DFT results

Experiment gives GaAs (F-43m) a volume of 22.59 Å³/atom (diffraction).
Q: What does GFN1-xTB (tight binding) give for rock-salt GaAs in Fm-3m?
A: The volume is 19.6 Å³ per atom.

Task: estimate the r²SCAN result for the (100) tetragonal In3Ga2P5 surface in I-4m2 (d_slab = 4.1 Å).
Answer: electron affinity 3.89 eV